DFT results

- monoclinic ordered PbS₀.₇₅Te₀.₂₅ (#12): r²SCAN theoretical band gap 0.82 eV
- HfMn2Al5 (I4/mmm): SevenNet-0 (machine-learned potential) ΔH_f -0.33 eV/atom
- Ti2Rh4Ni2B (I4/mmm), +2% uniaxial strain along [110]: MACE-MPA-0 (machine-learned potential) strain energy 4.003 meV/atom, uniaxial stress (+ tensile, − compressive) 4.937 GPa
- monoclinic C₈H₁₂ (#15), at p = 2 GPa: rVV10 volume 7.1 A^3/atom [experiment: C8H12 (C2/c) at ambient pressure: volume 8.51 Å³/atom (103 K, diffraction)]
- orthorhombic ordered Cu₃Si₀.₅Ge₀.₅ (#25), uniaxial [100] strain of -2%: rSCAN D(E) averaged from about 0.2 eV below to about 0.2 eV above E_F 0.264 states/eV per atom
- monoclinic Au₈Li₃ (#12): SevenNet-0 (machine-learned potential) ΔH_f -0.36 eV/atom
- tetragonal Al₂In₄Sb₃As₃ (#115), (001)-plane biaxial strain: +2.4%: r²SCAN ε_⊥ (normal to the (001) plane) -2.526 %
- rhombohedral ZnPb₃STe₃ (#160): HSE06 theoretical band gap 1.27 eV
- rhombohedral Y₄SeS₂ (#166): rVV10 ΔH_f -1.73 eV/atom
- orthorhombic GaInS₂Se (#36): MACE-MPA-0+D3(BJ) (machine-learned potential) ΔH_f -0.69 eV/atom
- Ni2Pt2Al5Si3 (Fmm2): GGA-PBEsol ΔH_f -0.66 eV/atom
- WInOI4 (C2/m): LDA volume 27.7 A^3/atom
- orthorhombic CuSiO₃ (#51): PBEsol+D3(BJ) (remark: not the ground state) magnetic moment per atom 0.20 μB/atom
- orthorhombic Nb₅B₆ (#65): CHGNet 0.3.0 (machine-learned potential) volume 11.0 A^3/atom
- monoclinic PtRh₆ (#12): HSE06 volume 13.7 A^3/atom
- CF₄ phase II, at p = 2 GPa: HSE06+D3 theoretical band gap 12.30 eV
- NaPbTiBiO6 (F-43m): DD-r²SCANH theoretical band gap 2.72 eV
- HfSiO4 (Cmmm): r²SCAN lowest Γ-point phonon frequency excluding acoustic modes (imaginary reported as negative) 149.9 cm⁻¹, ε_∞ (isotropic average) 4.014, directionally averaged long-wavelength refractive index 2.004 [experiment: HfSiO4 (phase not stated): electronic permittivity 3.8]
- tetragonal PbMnSc (#129): GGA-PBEsol magnetic moment per atom 0.78 μB/atom
- tetragonal Co₃Ag₂ (#139): GGA-PBEsol D(E) averaged from about 0.2 eV below to about 0.2 eV above E_F 1.178 states/eV per atom, spin polarisation in the vicinity of the Fermi level -74.64 %, largest atomic spin magnetic moment 1.696 μ_B
- cubic Ga₂Y₆N (#225): r²SCAN theoretical band gap 0.00 eV
- rhombohedral PtSe₂ (#166): LDA D(E) averaged from about 0.2 eV below to about 0.2 eV above E_F 0.092 states/eV per atom
- monoclinic SnMgCu₂S₃Se (#9): r²SCAN volume 20.3 A^3/atom
- tetragonal SiC (#115), (001)-plane biaxial strain: +0.5%: r²SCAN theoretical band gap 0.00 eV [experiment: unstrained SiC (2H, P63mc): band gap 3.33 eV (indirect, exciton gap)]